First-principles data

| Compound | Symmetry | Case | Functional | Atomic volume [Å^3/atom] | measured |
|---|---|---|---|---|---|
| CaHgZnO3 | Cm | at 8 GPa | DFT (PBEsol) | 12 | - |
| aluminium nitride | No. 194 | - | DFT-LDA | 15 | AlN (P63mc): volume = 10.43 Å³/atom (diffraction) |
| BaFe2TiO6 | No. 146 | - | r2SCAN meta-GGA | 12 | - |
| rutile TiO2 | P42/mnm | +1.5% uniaxial strain along [001] | WC | 10 | unstrained TiO2 (P42/mnm): volume = 10.41 Å³/atom (diffraction) |
| CsNaGeAs2 | No. 46 | - | DFT (PBE) | 36 | - |
| Sn4C3Ge | No. 156 | - | PW91 | 19 | - |
| titanium disulphide | No. 164 | +1.2% uniaxial strain along [1-100] | PBE+D3(BJ) | 18 | unstrained TiS2 (P-3m1): volume = 18.96 Å³/atom (diffraction) |
| IrV3O6 | No. 160 | -1.5% biaxial strain in the (0001) plane | DFT (PBE) | 21 | - |